First-principles data

## beta-Y2Si2O7 (C2/m), temperature: 300
hybrid DFT (HSE06) results
lattice thermal conductivity along the c axis at 300 K (BTE, HSE06): 9.69 W m-1 K-1
observed: thermal conductivity = 6.3 W/(m K) (polycrystal, 295 K, steady-state thermoreflectance)